Simulation summary

DFT (PBE) predicts that HfBa2O4 in #139 (at 8 gigapascals) has a lowest Γ-point phonon frequency excluding acoustic modes (imaginary reported as negative) of 98.51 cm^-1 and an ε∞ (isotropic average) of 4.418.
MACE-MPA-0 (machine-learned potential) predicts that Zn5MgSe6 in #8 has a lowest Γ-point phonon frequency excluding acoustic modes (imaginary reported as negative) of 51.82 cm^-1.
MACE-MPA-0 (machine-learned potential) gives InBN2 in #160 a lowest Γ-point phonon frequency excluding acoustic modes (imaginary reported as negative) of 180.2 cm^-1.
SevenNet-l3i5 (machine-learned potential) gives TiCoGeSi3 in C2 a lowest Γ-point phonon frequency excluding acoustic modes (imaginary reported as negative) of 50.19 cm^-1.
r2SCAN meta-GGA gives CaSi2 in #164 (in the BaSi2 lattice) (remark: doubtful: differences from other cells or methods may come from unequal k-meshes, smearings or other settings) a lowest Γ-point phonon frequency excluding acoustic modes (imaginary reported as negative) of 116.8 cm^-1.
AM05 gives SnZnN2 in #160 a lowest Γ-point phonon frequency excluding acoustic modes (imaginary reported as negative) of 85.22 cm^-1.
r2SCAN meta-GGA predicts that Cr3Si-type V3As (under biaxial strain of +1.5% in the (110) plane, other dimensions fixed) has a lowest Γ-point phonon frequency excluding acoustic modes (imaginary reported as negative) of 144.8 cm^-1.
PBE+D3 predicts that In2AgLiTe4 in #82 has a lowest Γ-point phonon frequency excluding acoustic modes (imaginary reported as negative) of 32.30 cm^-1.
DFT (PBEsol) gives InSc2YN4 in #99 (-0.75% biaxial strain parallel to (001)) a lowest Γ-point phonon frequency excluding acoustic modes (imaginary reported as negative) of 108.4 cm^-1.
r2SCAN meta-GGA predicts that GaAl2B2As5 in Imm2 (-2% uniaxial strain along [100]) has a lowest Γ-point phonon frequency excluding acoustic modes (imaginary reported as negative) of 71.93 cm^-1.
PET-MAD-S 1.6 (machine-learned potential) predicts that InAgTe2 in #115 (at 0.5 gigapascals) has a lowest Γ-point phonon frequency excluding acoustic modes (imaginary reported as negative) of 31.00 cm^-1.
r2SCAN meta-GGA predicts that a sheet of TiSSe has a lowest Γ-point phonon frequency excluding acoustic modes (imaginary reported as negative) of 123.6 cm^-1.
SevenNet-0+D3(BJ) (machine-learned potential) gives Cd3ZnBe2Se6 in #1 a lowest Γ-point phonon frequency excluding acoustic modes (imaginary reported as negative) of 42.43 cm^-1.
DFT-LDA predicts that a free-standing 2D crystal of BiInPBr (isotropic in-plane strain of +4%) has a lowest Γ-point phonon frequency excluding acoustic modes (imaginary reported as negative) of 59.31 cm^-1.
PET-OMat-S (machine-learned potential) gives VTiPb2O6 in #123 a lowest Γ-point phonon frequency excluding acoustic modes (imaginary reported as negative) of -164.3 cm^-1.
MACE-MPA-0 (machine-learned potential) predicts that HfSiC2 in P3m1 (remark: doubtful: it relaxed to a cell whose proportions differ from the given one's by over 8%) has a lowest Γ-point phonon frequency excluding acoustic modes (imaginary reported as negative) of 162.8 cm^-1.
DFT (PBE) gives CuCo in P-6m2 a lowest Γ-point phonon frequency excluding acoustic modes (imaginary reported as negative) of 114.6 cm^-1.
MACE-MPA-0+D3(BJ) (machine-learned potential) gives Hf2LaKO6 in #121 (+1.5% strain applied along the [001] axis) a lowest Γ-point phonon frequency excluding acoustic modes (imaginary reported as negative) of -83.53 cm^-1.
PET-OMAD-S (machine-learned potential) predicts that SiGe in I-4m2 (-1.6% biaxial strain in the (001) plane) has a lowest Γ-point phonon frequency excluding acoustic modes (imaginary reported as negative) of 79.46 cm^-1.
PET-OMAD-S+D3(BJ) (machine-learned potential) gives Ir2ZnB2 in I4/mmm a lowest Γ-point phonon frequency excluding acoustic modes (imaginary reported as negative) of 144.3 cm^-1.
DFT (PBEsol) gives ScYGaN3 in P3m1 a lowest Γ-point phonon frequency excluding acoustic modes (imaginary reported as negative) of 93.56 cm^-1, an ε∞ (isotropic average) of 9.800 and a n∞ (orientational average) of 3.131.
DFT (PBEsol) predicts that rocksalt LiCl (+1.6% strain applied along the [001] axis) has a lowest Γ-point phonon frequency excluding acoustic modes (imaginary reported as negative) of 170.2 cm^-1, an ε∞ (isotropic average) of 3.070, a n∞ (orientational average) of 1.752 and a Δn (ne − no) of 0.003. As measured, unstrained LiCl (Fm-3m) has an electronic permittivity of 2.75 (optical) and a refractive index of 1.662 (at 589.3 nm, immersion method).
DFT (PBEsol) gives AlGaN2 in #156 (-3% biaxial strain parallel to (0001)) a lowest Γ-point phonon frequency excluding acoustic modes (imaginary reported as negative) of 173.3 cm^-1.
PET-OMat-S (machine-learned potential) gives AlTaO2Se2 in Cmmm a lowest Γ-point phonon frequency excluding acoustic modes (imaginary reported as negative) of -165.2 cm^-1.